We ran r²SCAN on the (010) surface of Ba3Ti2O7 (space group Fmm2) and found that its E_vac − E_VBM is 3.38 eV.
We ran r²SCAN on the (101̄3) face of trigonal La₂GdO₃ (space group P3̄m1, no. 164) and found that its surface formation energy is 1.01 J/m^2.
When cubic Nb₃W₅ (space group Im3̄m, no. 229) is calculated with r²SCAN, the heat of formation is -0.05 eV atom⁻¹.
We ran r²SCAN on hexagonal GdNi₂Al (space group P6₃/mmc, no. 194) and found that its total magnetic moment per atom is 0.00 μB/atom.
We ran the study of a defect (r2SCAN, against HSE06's band edges) on Cr_Ge in alpha-Ga₄GeO₈ and found that its formation energy of the defect with the Fermi level at mid-gap, under growth conditions that favour it is 0.27 eV.
We ran r2SCAN+rVV10 on the (100) face of calcium ferrite-type CaAl₂O₄ (space group Pnma, no. 62) and found that its E_vac − E_VBM is 3.38 eV.
When the (10-10) surface of Dy3Hg5In (space group P63/mcm) is calculated with RPBE, the RPBE adsorption energy of H is -0.30 eV.
When hexagonal LiTaO₂ (space group P6₃/mmc, no. 194) is calculated with r²SCAN (remark: no self-trapped carrier was found), the energy gain on self-trapping of an excess electron is 0.00 eV.
We ran PET-MAD on the (011̄5) face of rhombohedral Ta₂NbC₂ (space group R3̄m, no. 166) and found that its machine learning force field (MLFF) energy of nondissociative H₂O adsorption at MLFF-relaxed geometries is -0.97 eV.
When BaPb2H2(CO3)2 (space group R-3m) is calculated with r2SCAN+rVV10, the volume is 13.9 Å³/atom.
We ran evGW0 on triclinic ReTe₂ (rhenium ditelluride) (space group P1̄, no. 2) and found that its theoretical band gap is 1.06 eV.
We ran HSE on RbZnP (space group P63/mmc) and found that its theoretical band gap is 1.42 eV.
When Bi25O38 (space group P1) is calculated with r2SCAN+rVV10, the incompressibility is 50 GPa.
When the (112̄1) face of hexagonal Ca₃Cu₈Sn₄ (space group P6₃mc, no. 186) is calculated with r²SCAN, the surface formation energy is 1.08 J/m^2.
We ran r2SCAN+rVV10 on the (100) face of tetragonal Co₈Pt (space group I4/mmm, no. 139) and found that its surface formation energy is 2.75 J/m^2.
When the (010) surface of Zr3SnO8 (space group P2) is calculated with r²SCAN, the surface formation energy is 1.39 J/m^2.
We ran r²SCAN on monoclinic Sn₃SiO₅ (space group Cc, no. 9) (non-spin-polarized) and found that its density ρ is 5.24 g cm⁻³ and its atomization energy per atom is 5.04 eV atom⁻¹.
When the (001) face of tetragonal Cu₂ZnSnS₄ (CZTS) (space group I4̄2m, no. 121) is calculated with RPBE (remark: relaxed again to a volume 8% larger than its try's), the RPBE adsorption energy of H is 0.79 eV, the E_ads of OH (RPBE) is 1.37 eV and the difference in adsorption energy (H minus OH) calculated with the RPBE functional is -0.58 eV.
We ran HSE on orthorhombic Na₄Sr₂SiAs₄ (space group Cmc2₁, no. 36) and found that its total magnetic moment per atom is 0.00 μB/atom.
We ran r2SCAN+rVV10 on tetragonal Sc₅Si₂Te (space group I4/mcm, no. 140) and found that its volume is 20.5 Å³/atom.
We ran r²SCAN on hexagonal Zr₄C₃Bi (space group P6₃/mmc, no. 194) and found that its total magnetic moment per atom is 0.00 μB/atom.
We ran r²SCAN on trigonal Sr₂SF₂ (space group P3̄m1, no. 164) and found that its shear modulus G is 35 GPa and its Young's modulus E is 87 GPa.
When orthorhombic Li₂GeO₃ (lithium metagermanate) (space group Cmc2₁, no. 36) is calculated with DD-RSH-CAM, the theoretical DD-RSH-CAM band gap is 8.23 eV. As measured, it has an optical gap of 6.0 eV.
When the (101) face of spinel CuInSnS₄ (space group Imma, no. 74) is calculated with r²SCAN, the surface formation energy is 0.50 J/m^2.
When NbV2C (space group P63/mmc) is calculated with r²SCAN, the heat of formation is -0.31 eV atom⁻¹.
When the (111) face of tetragonal Pt₅CdSi (space group P4/mmm, no. 123) is calculated with r²SCAN, the E_vac − EF is 4.99 eV.
When interstitial Zn in Ti5Ge4 (space group Pnma) is calculated with r²SCAN, the binding energy (BE) of one additional Zn atom is -2.46 eV, the insertion voltage for a single Zn atom is -1.23 V, the V(host + one Zn atom) − V(host) is 17.2 Å^3 and the net cell magnetic moment change ΔM for one added Zn atom is 0.00 μB.
When the (112̄0) face of rhombohedral Mn₃CoSi₄ (space group R3, no. 146) is calculated with r²SCAN, the surface formation energy is 1.75 J/m^2.
When tetragonal Ba₈AuSb₅ (space group I4̄, no. 82) is calculated with r2SCAN+rVV10, the heat of formation is -1.26 eV atom⁻¹.
When tetragonal Hf₅BN₄ (space group I4/m, no. 87) is calculated with r²SCAN, the total magnetic moment per atom is 0.00 μB/atom.
We ran RPBE on the (110) face of tetragonal Mo₂O₅ (molybdenum pentoxide) (space group I4̄, no. 82) and found that its E_ads of CO (RPBE) is -0.764 eV.
When the (100) face of cubic Gd₃TlO (space group Pm3̄m, no. 221) is calculated with r2SCAN+rVV10, the surface formation energy is 1.20 J/m^2.